Calculated properties

According to DFT-PBEsol, S substituting for As in FeAs2 (Pnnm) (1 in 16) has a net spin moment of the cell of 0.972 μB and a largest spin moment on one atom of 0.406 μB.
According to PW91, Ta substituting for W in a sheet of Cu2WP2Cl2 (1 in 4) (remark: doubtful) has an electron affinity of 4.34 eV.
According to DFT-PBEsol, the (010) surface plane of alpha-Ga (3.8 Å thick film) has a mean distance to the nearest neighbour of 2.663 Å, a distance between the film's outermost nuclei of 1.427 Å and a shortest distance between two atoms of 2.663 Å.
At the DFT-PBEsol level, Co$_{3}$PbSn$_{2}$Th$_{3}$ (Amm2, No. 38) shows a volume of 20.7 Å³/atom.
At the DFT-PBE level, a neutral Sn vacancy (site 1 of 2) in AgCu$_{2}$Ni$_{3}$Sn$_{2}$ (Cmmm, No. 65) (cell size N$_{atoms}$ = 32) shows a mean outward shift of the defect site's first shell of neighbours of -0.096 Å and a largest shift of a host atom of 0.386 Å.
At the DFT-PBE level, a neutral O vacancy (site 3 of 3) in MgGeO3 (C2/m) (30-atom cell, from the pure elements) shows a formation energy of 3.35 eV.
According to DFT (r2SCAN), O-site F (4-fold site) in AlInO$_{3}$ (P6$_{3}$/mmc, No. 194) (1/18 substitution) has a lattice constant a of 3.268 Å, a lattice constant c of 12.02 Å, a mean distance from the doped site to its nearest neighbour of 1.947 Å and a change in volume per atom of 2.075 %.
At the DFT (LDA) level, the (11$\bar{2}$0) surface plane of AsF$_{6}$Rb (R$\bar{3}$, No. 148) (7.6 Å thick film) (remark: doubtful: it includes the strain energy of another functional's geometry) shows a surface energy of 0.34 J/m2.
According to PBE0@PBE, CdI2-type HfSe$_{2}$ has a theoretical smallest direct gap of 2.928 eV. Experiment gives it a smallest direct gap of 2.02 eV (1T, reflectivity).
According to HSE06@PBE, wurtzite CdS has a theoretical band gap of 2.11 eV. When CdS (P63mc) is measured, the band gap is 2.42 eV.
According to DFT-PBE, Ga-site Zn in CuPt-type GaInP$_{2}$ (x_Zn = 14.3%) has a lattice constant a of 4.036 Å, a lattice constant c of 20.00 Å, a mean distance from the doped site to its 4 nearest neighbours of 2.424 Å and a change in volume per atom of -0.466 %.
According to DFT-PBEsol, the (11-20) surface of TiSiC2 (R3m) (7.9 Å film) has a mean distance to the nearest neighbour of 1.889 Å, a distance between the film's outermost nuclei of 6.585 Å and a shortest distance between two atoms of 1.806 Å.
According to DFT-PBEsol, the (11$\bar{2}$0) surface plane of CGeSi$_{2}$ (P3m1, No. 156) (8.5 Å thick film) has a theoretical band gap of 0.00 eV.
At the PET-OMAD-S (machine-learned potential) level, a neutral Mo vacancy in MoSSe$_{3}$Ta (P3m1, No. 156) (24-site supercell, all Δμ = 0 relative to the elemental phases) (remark: doubtful: it includes the strain energy of another functional's geometry) shows a formation energy of 5.12 eV.
At the PW91 level, O$_{5}$PtSe$_{2}$ (C2/c, No. 15) (remark: doubtful) shows a hole mass (harmonic mean over directions) of 1.079 m_e.
At the DFT-PBEsol level, Cu$_{2}$FeS$_{4}$Sn (Fmm2, No. 42) shows a largest spin moment on one atom of 2.903 μB.
According to HSE06@PBE, the (001) surface plane of reidite (O$_{4}$SiZr) (I4$_{1}$/a, No. 88) (10.5 Å thick film) has a theoretical band gap of 6.23 eV. Measurements on bulk O4SiZr (amorphous) find a band gap of 6.0 eV.
At the DFT (LDA) level, TiTaNbC3 (P3m1) shows a volume of 10.4 Å³/atom.
According to PET-OMAD-S (machine-learned potential), AlNaSSe (R3m, No. 160) has a formation energy of -1.10 eV/atom.
According to hybrid DFT (HSE06), the (010) surface plane of AsIn$_{5}$NP$_{3}$ (Imm2, No. 44) (6.1 Å thick film) has an ionization energy of 5.16 eV.
At the r2SCAN+rVV10 level, BaFGaO$_{2}$ (P4/mmm, No. 123) shows a shear modulus (Hill average) of 89.29 GPa, a Young's modulus (Hill average) of 222.8 GPa, an elastic constant C11 of 260.3 GPa, an elastic constant C12 of 133.7 GPa, an elastic constant C13 of 84.45 GPa and an elastic constant C33 of 216.2 GPa.
According to DFT-PBEsol, BaPPt (P2$_{1}$3, No. 198) has a density of states within about 0.4 eV of the Fermi level of 0.404 states/eV per atom.
According to DFT-PBE, Al3InP2Sb2 (Cm) has a density of 3.921 g/cm³, a mean distance to the nearest neighbour of 2.491 Å, a lattice constant a of 13.98 Å, a lattice constant b of 4.224 Å, a lattice constant c of 7.296 Å and a β of the conventional cell of 99.73 °.
At the rev-vdW-DF2 level, a neutral Mo vacancy in MoNb (Cmmm, No. 65) (32-atom supercell, Mo-rich conditions) (remark: doubtful: it includes the strain energy of another functional's geometry) shows a formation energy of 3.77 eV.
At the DFT-PBE level, Se-site P (next to 2 Sn and 1 Zr) in S$_{2}$Se$_{2}$SnZr (Pm, No. 6) (1/8 substitution) (remark: doubtful) shows a net spin moment of the cell of 0.408 μB and a largest spin moment on one atom of 0.238 μB.
At the SevenNet-0 (machine-learned potential) level, LaCo2Ge (R-3m) shows an elastic constant C44 of 21.11 GPa, a Poisson's ratio (Hill average) of 0.338, a longitudinal speed of sound in a polycrystal of 4.245 km/s, a transverse speed of sound in a polycrystal of 2.101 km/s and an elastic Debye temperature of 266.7 K.
According to DFT (LDA), S-site P (site 3 of 3) in S$_{3}$SeSn$_{2}$ (Imm2, No. 44) (1/12 substitution) has a net spin moment of the cell of 1 μB and a largest spin moment on one atom of 0.552 μB.
According to DFT-PBEsol, the (11$\bar{2}$0) surface plane of CdO$_{4}$Zn$_{3}$ (P3m1, No. 156) (6.6 Å thick film) has a surface energy of 0.86 J/m2.
According to DFT-PBEsol, the (110) surface of Pb3SSeTe (I4mm) (9.3 Å film) has a theoretical smallest direct gap of 0.674 eV.
According to PBEsol+SOC, BrCl$_{2}$CsSr (P4mm, No. 99) (remark: doubtful: it includes the strain energy of another functional's geometry) has an energy of mixing from CsSrCl3 and CsSrBr3 in the Cm structure of -4.838 meV/atom.
At the PET-OMAD-S (machine-learned potential) level, PdTi$_{2}$Zn (P4/mmm, No. 123) (remark: doubtful: it relaxed to a cell whose proportions differ from the given one's by over 8%) shows a formation energy of -0.36 eV/atom.
According to rev-vdW-DF2, BN (P$\bar{6}$m2, No. 187) has a bulk modulus of 140 GPa. Experimentally, BN (zinc blende, F-43m) has a bulk modulus of 400 GPa (300 K).